Sr₂NbN₃ (space group C2/c, monoclinic), -1% (001) biaxial strain / r2SCAN / m_h* (harmonic average over directions) 1.812 m_e / strain energy 1.915 meV atom⁻¹ / mean in-plane stress (negative in compression) -1.563 GPa
TaW₃Se₈ (space group P6̄m2, hexagonal), -1.6% (0001) biaxial strain / rev-vdW-DF2 / calculated energy gap 0.00 eV
In₂AlP₃ (space group C2/m, monoclinic) / PBEsol / E_f -0.05 eV atom⁻¹
C₇H₁₁NO₄ (space group P2₁, monoclinic) / r2SCAN+D3(BJ) (remark: doubtful) / m_h* (harmonic average over directions) 4.283 m_e
Y₃In₃ZrTe₈ (space group R3̄m, rhombohedral) / PET-OMAD-S (machine-learned potential) / mean atomic volume 32.7 Å³/atom
SrLa₂SnO₆ (space group R3, rhombohedral), +2% biaxial strain in (0001), no Poisson relaxation / r2SCAN / m_h* (harmonic average over directions) 1.739 m_e / strain energy 11.81 meV atom⁻¹ / mean in-plane stress (negative in compression) 6.075 GPa
Cu2ZnGeS4 (space group Ama2), -3% biaxial strain in the (001) plane, other dimensions held / PET-MAD-S 1.6 (machine-learned potential) / strain energy 18.55 meV atom⁻¹ / mean in-plane stress (negative in compression) -5.740 GPa
InAl₃STe₅ (space group Cm, monoclinic) / HSE06 / calculated energy gap 1.51 eV
Cu₂PbSe₂Te (space group Imm2, orthorhombic) / HSE06 (remark: doubtful: it includes the strain energy of another functional's geometry) / E_f -0.21 eV atom⁻¹
Y₃SnN (space group Pm3̄m, cubic) / r2SCAN (remark: doubtful) / E_f -1.24 eV atom⁻¹
C₁₀H₄N₂S₂ (space group P1̄, triclinic) / HSE06+D3(BJ) / calculated energy gap 2.55 eV
Ta3N5 (space group Cmcm), +2.25% shear strain between [001] and [010] / PET-OMat-S+D3(BJ) (machine-learned potential) / strain energy 2.344 meV atom⁻¹ / tangential stress 2.686 GPa
Mg₄Pd₂GaAl (space group P6̄2m, hexagonal) / r2SCAN / mean atomic volume 17.9 Å³/atom
AgCuBi2O2Se2 (space group P-4m2) / MACE-MPA-0 (machine-learned potential) / mean atomic volume 18.7 Å³/atom
Bi₇SbTe₁₂ (space group Pm, monoclinic) / r2SCAN+rVV10 / m_h* (harmonic average over directions) 0.365 m_e
RbCoS₂ (space group R3̄m, rhombohedral) / PET-OMat-S (machine-learned potential) / E_f -0.58 eV atom⁻¹
C₁₆H₈N₂ (space group P1̄, triclinic) / r2SCAN+rVV10 / m_h* (harmonic average over directions) 2.937 m_e
FeB (space group Cmcm), spins parallel / PBEsol / unit-cell edge length a 2.840 Å / b lattice parameter 7.399 Å / length of lattice vector c 2.952 Å / crystal density 7.139 g/cc / average nearest-neighbor distance 1.964 Å; vs experimental value: FeB (Cmcm): a = 2.951, b = 7.564, c = 2.953 Å (powder, X-ray diffraction, on the paper's own axes); FeB (Pnma): density = 6.75 g/cm³
MnMoCo6Ga4 (space group I4/mmm) / r2SCAN (remark: doubtful: it includes the strain energy of another functional's geometry) / E_f -0.17 eV atom⁻¹
CdAc₂O₄ (space group I4/mmm, tetragonal), lattice fixed to that of MgAc₂O₄ / r2SCAN / calculated energy gap 0.00 eV
Ti₃Ag₃Au (space group Cmmm, orthorhombic) / MACE-MPA-0 (machine-learned potential) / E_f -0.11 eV atom⁻¹
Mo₃Cr₅ (space group P4/mmm, tetragonal) / PBEsol / unit-cell edge length a 2.945 Å / length of lattice vector c 11.78 Å / crystal density 8.906 g/cc / average nearest-neighbor distance 2.533 Å
La₅ZnPb₃ (space group P6₃/mcm, hexagonal) / r2SCAN+rVV10 / mean atomic volume 31.8 Å³/atom
BiMn2F9 (space group P-3m1) / r2SCAN / mean atomic volume 16.7 Å³/atom
Cs₂CaCd₂S₄ (space group C2/m, monoclinic) / PBEsol / transverse elastic wave velocity in the polycrystal 1.948 km/s / Θ_D (elastic) 212.4 K
Ta₃Ni (space group Cmmm, orthorhombic), under an applied pressure of 8 GPa / HSE06 / calculated energy gap 0.00 eV
Fe5Sn2Si (space group Cmmm) / r2SCAN (remark: not the ground state; doubtful: it includes the strain energy of another functional's geometry) / E_f 0.35 eV atom⁻¹
Mg₂Pb₃S₄Se (space group Imm2, orthorhombic) / r2SCAN / mean atomic volume 30.6 Å³/atom
chlorine (space group Cmce, orthorhombic), under an applied pressure of 3 GPa / HSE06+D3 / unit-cell edge length a 5.964 Å / b lattice parameter 4.006 Å / length of lattice vector c 7.949 Å / crystal density 2.479 g/cc / average nearest-neighbor distance 1.970 Å / smallest first-neighbour distance of chlorine 1.970 Å; vs experimental value: Cl (Cmce): a = 6.223, b = 4.456, c = 8.178 Å (100 K, diffraction, on the paper's own axes); Cl2 (solid, Cmce) at ambient pressure: density = 2.03 g/cm³ (solid state)
AgAlSnS₄ (space group C2, monoclinic) / PET-OMAD-S (machine-learned potential) / mean atomic volume 23.0 Å³/atom
Gd₉ZnGa₂ (space group Cmmm, orthorhombic) / r2SCAN (remark: without LO-TO splitting) / highest Γ-point phonon frequency 148 1/cm
MgCuZn₂Se₄ (space group I4̄2m, tetragonal), uniaxial [100] strain of +2% / r2SCAN / length of lattice vector c 11.48 Å / crystal density 4.813 g/cc / average nearest-neighbor distance 2.433 Å / smallest first-neighbour distance of copper 2.399 Å / longest Cu–neighbour distance in the first coordination sphere 2.399 Å / strain averaged over the two transverse directions -0.865 %